First-principles data

hybrid DFT (HSE06) run on HfSnSSe₃, isolated sheet (remark: doubtful: the run may have ended in a false, metastable or unconverged electronic or spin state) finished: calculated Eg = 0.00 eV
GW (G0W0 from PBE) run on 2H-SiC in P63mc, +2% biaxial strain in the (11-20) plane, other dimensions held finished: calculated Eg = 2.96 eV [expt.: unstrained SiC (2H, P63mc): band gap = 3.2 eV]
rSCAN run on orthorhombic MoP₂ in Cmc2₁ finished: calculated Eg = 0.00 eV [expt.: band gap = 0 eV (orthorhombic Cmc21, metallic, no gap)]
rVV10 run on GaAl4Sb5 in R3m finished: calculated Eg = 0.58 eV [expt.: Al0.8Ga0.2Sb (alloy, F-43m): band gap = 1.49 eV (300 K, cast ingot, p-type 8.6e17 to 2.8e18 cm-3, optical)]
hybrid DFT (HSE06) run on GeSb2Se4, sheet finished: calculated Eg = 0.42 eV
GW (G0W0 from PBE) run on GaB2N2P in P3m1, at 10 GPa finished: calculated Eg = 1.36 eV
DFT-PBE run on ScTaSbP in P-6m2, +2.4% uniaxial strain along [1-100], other dimensions held finished: calculated Eg = 0.00 eV
r²SCAN+rVV10 run on Zn2SSe in P-4m2, +2% biaxial strain in the (001) plane, other dimensions held finished: calculated Eg = 1.83 eV
WC run on orthorhombic Pt₂Si in Pnma, cell parameters taken from Ni₂Si finished: calculated Eg = 0.00 eV
HSE06@PBE run on HfZr3O8 in P-4m2, -2.4% uniaxial strain along [001] finished: calculated Eg = 5.93 eV
PBE0@PBE run on orthorhombic CsAuSe in Cmcm, biaxially strained by +0.75% in the (001) plane finished: calculated Eg = 3.24 eV
DFT-PBE run on Tl2LiInCl6 in P-3m1 finished: calculated Eg = 3.56 eV
PBE0+D3(BJ) run on Nb2O5 in Pmmn finished: calculated Eg = 4.35 eV [expt.: Nb2O5 (phase not stated): band gap = 3.4 eV (n-type)]
DFT-PBE run on trigonal Ga₃AlAs₂Bi₂ in P3m1 finished: calculated Eg = 0.00 eV
DFT (r2SCAN) run on cubic CdS in F4̄3m, +3% axial strain in the [001] direction finished: calculated Eg = 1.47 eV [expt.: unstrained CdS (sphalerite, F-43m): band gap = 2.42 eV (298 K)]
HSE06@PBE run on rhombohedral BaGeO₃ in R32, cell parameters taken from PbGeO₃ finished: calculated Eg = 2.71 eV
vdW-DF-cx run on trigonal InScO₃ in P3m1, biaxially strained by -1.2% in the (112̄0) plane finished: calculated Eg = 2.18 eV
DFT (r2SCAN) run on tetragonal Hf₃Ti₂O₁₀ in I4/mmm finished: calculated Eg = 1.78 eV
PBE0 run on monoclinic Al₂PAs in Cm finished: calculated Eg = 2.82 eV
DFT-PBE run on orthorhombic GeScInTe₄ in Cccm finished: calculated Eg = 0.00 eV
GW (G0W0 from PBE) run on In3GaP4 in Amm2, +3.38% shear strain between [100] and [010] finished: calculated Eg = 1.14 eV [expt.: In0.75Ga0.25P (P63mc): band gap = 1.6 eV (nanostructure, 10 K, photoluminescence assigned to band-to-band emission)]
GW (G0W0 from PBEsol) run on rock-salt PbTe in Fm-3m finished: calculated Eg = 0.97 eV [expt.: band gap = 0.3 eV (approximate)]
LAK run on orthorhombic RuCoPtSi₆ in Imm2, biaxially strained by +1.5% in the (100) plane finished: calculated Eg = 0.00 eV
HSEsol run on rhombohedral InBGaAl₂As₅ in R3m, cell parameters taken from InBGaAl₂P₅ finished: calculated Eg = 0.20 eV
HSE06@PBE run on W2Se3S, sheet, +3% uniaxial strain along a shortest lattice vector finished: calculated Eg = 1.92 eV
DFT (r2SCAN) run on hexagonal GeTiO₄ in P6₃mc finished: calculated Eg = 4.85 eV
DFT-PBE run on orthorhombic Ni₂GeSi in Pmc2₁, biaxially strained by +1% in the (010) plane finished: calculated Eg = 0.00 eV
DFT-PBE run on cubic perovskite BaRuO₃, at p = 6 GPa finished: calculated Eg = 0.00 eV
revTPSS run on cubic SrSeO₄ in F4̄3m, cell parameters taken from BaSeO₄ finished: calculated Eg = 3.37 eV
DFT-PBEsol run on monoclinic Zr₄GeAs₇ in Pm, cell parameters taken from Zr₄GeSb₇ finished: calculated Eg = 0.00 eV
DFT (r2SCAN) run on triclinic In₂YAlN₄ in P1 finished: calculated Eg = 1.36 eV
hybrid DFT (HSE06) run on hexagonal GeSnO₄ in P6₃ finished: calculated Eg = 4.27 eV